{"compound": "Mg3Er", "space_group": "Fm-3m", "method": "r2SCAN", "formation energy per atom [eV per atom]": -0.10}
{"compound": "tetragonal Li2AgAsS4", "space_group": "I-42m", "system": "(100)-plane biaxial strain: +3%", "method": "r2SCAN", "static relative permittivity": 7.8}
{"compound": "Lu2C3N6", "space_group": "R-3c", "system": "+0.8% uniaxial strain along [1-100]", "method": "HSE06", "calculated minimum direct band gap [eV]": 5.519}
{"compound": "CuAgSn8", "space_group": "C222", "method": "PBEsol", "average volume per atom [Å3/atom]": 24.1}
{"compound": "trigonal Ga2BP3", "space_group": "P3m1", "system": "(0001) in-plane biaxial strain of -2.25%, no out-of-plane cell relaxation", "method": "HSE06", "calculated minimum direct band gap [eV]": 1.909}
{"compound": "Ni2Ge", "space_group": "P63/mmc", "system": "+2% biaxial strain in the (0001) plane", "method": "HSE06", "average volume per atom [Å3/atom]": 11.7}
{"compound": "BaIrSiO6", "space_group": "P312", "method": "LDA", "electronic DOS in a window of about ±0.2 eV centered on the Fermi energy [states/eV per atom]": 0.761, "spin polarisation of the electronic states near the Fermi level [%]": 3.09, "largest single-site spin moment (m_max) [μ_B]": 0.082}
{"compound": "monoclinic CsCuAlF6", "space_group": "C2", "method": "PBEsol+D3", "net spin moment [μ_B/atom]": 0.11}
{"compound": "orthorhombic Sr2HfO4", "space_group": "Pbam", "method": "r2SCAN", "min. optical phonon freq. at Γ (imag. as negative) [cm^-1]": 59.56}
{"compound": "Pt3Au6Zn2Hg", "space_group": "Cmm2", "method": "r2SCAN+D3(BJ)", "electronic DOS in a window of about ±0.4 eV centered on the Fermi energy [states/eV per atom]": 0.288, "ΔE_mix vs. P4mm PtAu2Zn and P4mm PtAu2Hg [meV/atom]": 21.00}
{"compound": "orthorhombic PbSi7C2Ge6", "space_group": "Imm2", "method": "MACE-MPA-0 (machine-learned potential)", "average volume per atom [Å3/atom]": 19.5}
{"compound": "trigonal Ca2SF2", "space_group": "P-3m1", "method": "PET-MAD-S 1.6+D3(BJ) (machine-learned potential)", "average volume per atom [Å3/atom]": 17.1}
{"compound": "orthorhombic ScIrGa2", "space_group": "Cmcm", "system": "at 6 gigapascals", "method": "PET-OMat-S (machine-learned potential)", "min. optical phonon freq. at Γ (imag. as negative) [cm^-1]": 70.51}
{"compound": "hexagonal BaHOCl", "space_group": "P63mc", "method": "r2SCAN", "average volume per atom [Å3/atom]": 22.0}
{"compound": "trigonal Pt2Se3Te", "space_group": "P3m1", "method": "rev-vdW-DF2", "electronic DOS in a window of about ±0.2 eV centered on the Fermi energy [states/eV per atom]": 0.309}
{"compound": "Co8N", "space_group": "Fm-3m", "system": "+3% shear strain between [001] and [110]", "method": "r2SCAN", "min. optical phonon freq. at Γ (imag. as negative) [cm^-1]": 96.43}
{"compound": "cubic NaLi3ZrSe4", "space_group": "P-43m", "method": "WC", "formation energy per atom [eV per atom]": -1.23}
{"compound": "trigonal Cd3MgSe3Te", "space_group": "P3m1", "method": "r2SCAN", "min. optical phonon freq. at Γ (imag. as negative) [cm^-1]": 27.66, "orientation-averaged phonon thermal conductivity at 300 K [W m⁻¹ K⁻¹]": 5.651, "κ_ph(300 K) perpendicular to the c axis [W m⁻¹ K⁻¹]": 6.090, "phonon thermal conductivity along the c-axis at 300 K [W m⁻¹ K⁻¹]": 4.772, "isotopically pure lattice thermal conductivity κ_pure at 300 K, averaged over x, y and z [W m⁻¹ K⁻¹]": 5.778}
{"compound": "MnPtNi2N", "space_group": "P4/mmm", "method": "r2SCAN", "remark": "doubtful", "average volume per atom [Å3/atom]": 11.2}
{"compound": "K2ThSnSeS3", "space_group": "Pm", "method": "r2SCAN", "crystallographic density D_x [g/cm3]": 4.324, "average nearest-neighbor distance [Å]": 2.921, "a [Å]": 7.425, "b-axis length [Å]": 4.267, "length of lattice vector c [Å]": 7.712, "β (conventional cell) [degrees]": 108.3}
{"compound": "tetragonal BaCa4Cd", "space_group": "P4/mmm", "system": "(001) in-plane biaxial strain of +3%, no out-of-plane cell relaxation", "method": "r2SCAN", "electronic DOS in a window of about ±0.2 eV centered on the Fermi energy [states/eV per atom]": 1.032, "energy relative to the unstrained structure [meV/atom]": 9.174, "mean in-plane normal stress in the tension-positive convention [GPa]": 1.114}
{"compound": "monoclinic RbKTl2Br2Cl2", "space_group": "P2/m", "method": "PET-MAD-S 1.6 (machine-learned potential)", "isotropic aggregate V_S [km s⁻¹]": 1.286, "Debye temperature derived from elastic moduli [K]": 129.6}
{"compound": "Ga2Al3N5", "space_group": "I4/mmm", "method": "PBEsol+D3(BJ)", "calculated minimum direct band gap [eV]": 2.835, "measured": "Ga2Al3N5 (alloy, P63mc): band gap 5.0 eV (film, 10 K, band-edge photoluminescence peak)"}
{"compound": "orthorhombic Mg5CdTeS2Se3", "space_group": "Pmm2", "method": "revTPSS", "remark": "doubtful: it includes the strain energy of another functional's geometry", "formation energy per atom [eV per atom]": -1.16}